Calculated properties

La3In (space group Fm-3m) / PET-MAD-S 1.6 (machine-learned potential) / mean atomic volume: 31.8 Å^3/atom [lab value: La3In (Pm-3m): volume 32.88 Å³/atom (diffraction)]